DFT results

cubic Laves phase NaAu2 was studied in GGA-PBE (remark: without LO-TO splitting), where its highest phonon wavenumber at q = 0 (without LO–TO splitting) equals 192 cm-1.
Within r²SCAN, NiTiO3 [R3c] (+1% biaxial strain in the (0001) plane) is found to have a volume of 10.1 A^3/atom. As measured, unstrained NiTiO3 (R-3) has a volume of 10.08 Å³/atom (diffraction).
rhombohedral GaAlIn2O6 [R3] (under biaxial strain of +2.4% in the (0001) plane) was studied in r2SCAN0, where its calculated minimum direct band gap equals 4.814 eV.
trigonal GaAl2NSb2 [P3m1] was studied in GGA-PBEsol, where its density of states within about 0.2 eV of the Fermi energy equals 0.273 states/eV per atom.
cubic SnSrO3 [Pm-3m] (P = 16 GPa) was studied in r²SCAN, where its m_e* equals 0.27 m₀.
Within GGA-PBE, tetragonal Al3Ag2Ni [P4/mmm] (under biaxial strain of -1.5% in the (001) plane) is found to have a volume of 15.1 A^3/atom.
monoclinic SnGeTe2 [Cm] was studied in GW (G0W0 from PBE) (remark: doubtful: the step to a band edge, which was taken from another method's bands, may not hold here), where its calculated minimum direct band gap equals 0.356 eV.
Within r²SCAN, BaMnIn4O8 [Imm2] is found to have a highest spin magnetic moment among all atomic sites of 4.590 μ_B.
hexagonal Ti2Nb3Si3 [P63/mcm] was studied in r²SCAN, where its density equals 6.104 g/cm3, its mean nearest-neighbor separation equals 2.599 angstrom, its lattice constant a equals 7.510 angstrom, its unit-cell parameter c equals 5.109 angstrom and its ⟨d_NN⟩ (Nb site, 15-fold coordination) equals 3.010 angstrom.
tetragonal BaTe3 [P-421m] (+2.4% [100] uniaxial strain) was studied in PBEsol+SOC, where its calculated minimum direct band gap equals 0.732 eV.
Within GGA-PBEsol, TaVC2 [P4/mmm] (on the lattice of TaNbC2) is found to have a density of states within about 0.2 eV of the Fermi energy of 0.562 states/eV per atom, a Fermi velocity averaged over the Fermi surface of 4.788 10⁵ m/s, an isotropic shear modulus μ (Hill approximation) of 178.5 GPa, a polycrystalline Young's modulus (Hill) of 421.5 GPa, a stiffness matrix element C11 of 463.9 GPa and a stiffness matrix element C12 of 114.8 GPa.
Within GGA-PBEsol, monoclinic Sn4Cu3Au [P2/m] (under biaxial strain of +1.5% in the (001) plane) is found to have a volume of 19.6 A^3/atom.
monoclinic MoWO6 [P21/m] (P = 4 GPa) was studied in SevenNet-0 (machine-learned potential), where its volume equals 14.2 A^3/atom.
orthorhombic Al2Ga2P3As [Amm2] (+2.4% [010] uniaxial strain) was studied in GGA-PBE, where its strain energy equals 4.446 meV per atom and its σ_uniaxial (tensile > 0) equals 2.782 GPa.
tetragonal CoCaO2 [P4/mmm] (+1% [100] uniaxial strain) was studied in PW91, where its magnetic moment per atom equals 0.47 Bohr magnetons per atom.
monoclinic Ge2NPO [Cc] (under biaxial strain of +3.6% in the (001) plane) was studied in HSE06@PBE, where its calculated minimum direct band gap equals 3.146 eV.